| compound | symmetry | system | theory | remark | result | experiment |
|---|---|---|---|---|---|---|
| Ba5 Ga5 Si1 | P-6m2 | - | PET-OMAD-S (machine-learned potential) | without LO-TO splitting | highest-frequency Γ mode without LO–TO splitting 204 cm⁻¹ | - |
| Ba4 Sb5 Sn2 | P2/m | cell parameters taken from Ba4Sn2Bi5 | DFT-HSE06 | - | N(E) within ~0.4 eV of EF 0.363 states/eV per atom | - |
| SrLa2PbO6 | R-3 | - | MACE-MPA-0 (machine-learned potential) | - | cell volume per atom 17 Å³ per atom | - |
| tetragonal TiRh | - | +2% (001) biaxial strain, out-of-plane dimension fixed | DFT-r2SCAN | - | calculated electronic band gap 0.0 eV | unstrained TiRh (phase not stated): band gap = 0 eV (a metal, no gap) |
| Co3 Y1 Zr2 | P4/mmm | - | MACE-MPA-0 (machine-learned potential) | - | bulk modulus B 111 GPa | - |
| HoKSe2 | R-3m | on the lattice of HoTlSe2 | DFT-PBEsol | - | mean NN distance 2.937 Å; average distance from the K site to its 6 nearest neighbors 3.239 Å | - |
| Nd2CuO4 (neodymium cuprate) | I4/mmm | - | PBEsol+U | - | largest atomic spin magnetic moment 2.781 μB | ordered moment = 1.3 μB (for Nd, roughly, at 0.4 K, by neutron scattering, on a single crystal) |
| Fe1 Ga1 V6 | Pm-3 | - | MACE-MPA-0 (machine-learned potential) | - | vL (polycrystal) 5.605 km/s; transverse sound velocity vt of the polycrystalline aggregate 3.081 km/s; θD^el 436.2 K | - |
| Ag7 Ni3 | C2/m | - | EAM (force field) | - | cell volume per atom 16 Å³ per atom | - |
| V2CrRuN4 | P3m1 | -2.4% uniaxial strain along [1-100] | DFT-r2SCAN | - | lattice parameter a 2.709 Å; length of lattice vector c 10.66 Å; ρ_calc 7.505 g/cm3; mean NN distance 2.023 Å; shortest N–neighbor distance in the first coordination shell 1.983 Å; distance from nitrogen to the furthest atom in its first coordination sphere 2.177 Å | - |
| BaSrNb4O12 (SBN50) | P2/m | (100) biaxial strain, ε = +2.4% | DFT (LDA) | - | calculated direct band gap 2.889 eV | unstrained Ba0.5Sr0.5Nb2O6 (alloy, P4bm): smallest direct gap = 4.4 eV (photoelectrolysis quantum efficiency) |
| α-tetrafluoromethane | C2/c | at a pressure of 0.5 GPa | HSE06+BSE | - | binding energy Eb of the lowest-energy direct exciton 3.378 eV; E_opt (first bright exciton) 9.713 eV; real part of the complex refractive index at 589 nm with excitonic effects 1.355 | - |
| Al2 As1 Ga3 P4 | R3m | - | PET-MAD-S 1.6 (machine-learned potential) | without LO-TO splitting | highest-frequency Γ mode without LO–TO splitting 458 cm⁻¹ | - |
| Pb1 Se6 Zn5 | P3m1 | cell parameters taken from PbZn5S6 | HSE06@PBE | - | calculated electronic band gap 1.0 eV | - |
| ordered W0.25Mo0.75 | Fm-3m | at a pressure of 5 GPa | vdW-DF2 | - | vL (polycrystal) 5.934 km/s; transverse sound velocity vt of the polycrystalline aggregate 3.173 km/s; θD^el 414.1 K | - |
| ZrPt6Al | P4/mmm | - | MACE-MPA-0 (machine-learned potential) | - | polycrystalline shear modulus in the Voigt-Reuss-Hill approximation 87.17 GPa; isotropic Young's modulus in the Voigt–Reuss–Hill (VRH) scheme 232.8 GPa; elastic constant C11 321.2 GPa; elastic constant C12 193.5 GPa; elastic constant C13 192.1 GPa; elastic constant C33 319.4 GPa | - |
| Sc3Ni2Cu | P-3m1 | - | MACE-MPA-0 (machine-learned potential) | - | bulk modulus B 98 GPa | - |
| Ta1 Ti2 W6 | C2/m | - | WC | doubtful: it includes the strain energy of another functional's geometry | enthalpy of formation -0.1 eV per atom | - |
| LaBr3 (lanthanum(III) bromide) | R-3 | - | DFT (LDA) | - | elastic constant C13 2.49 GPa; elastic constant C33 14.71 GPa; elastic constant C44 3.11 GPa; ν_VRH 0.379 | - |
| Ba2 Hf3 O9 Sr1 | P4/mmm | - | SevenNet-0 (machine-learned potential) | - | polycrystalline shear modulus in the Voigt-Reuss-Hill approximation 96.85 GPa; isotropic Young's modulus in the Voigt–Reuss–Hill (VRH) scheme 242.7 GPa; ν_VRH 0.253; vL (polycrystal) 6.095 km/s; transverse sound velocity vt of the polycrystalline aggregate 3.504 km/s; θD^el 473.8 K | - |
| Al1 Au2 In1 Ti2 | P-4m2 | - | PET-OMat-S (machine-learned potential) | - | elastic constant C44 57.67 GPa; ν_VRH 0.307; vL (polycrystal) 4.397 km/s; transverse sound velocity vt of the polycrystalline aggregate 2.321 km/s; θD^el 284.4 K | - |
| Fe1 Sb2 Ta6 | P-62m | - | MACE-MPA-0 (machine-learned potential) | - | elastic constant C44 92.04 GPa; ν_VRH 0.354; vL (polycrystal) 4.622 km/s; transverse sound velocity vt of the polycrystalline aggregate 2.198 km/s; θD^el 281.0 K | - |
| Br6 C6 | P21/c | - | r²SCAN50 | - | calculated electronic band gap 6.2 eV | - |
| C1 Mo1 N1 Ti1 | R3m | - | PET-OMAD-S (machine-learned potential) | - | lowest zone-centre optic mode frequency (negative when imaginary) 191.0 cm⁻¹ | - |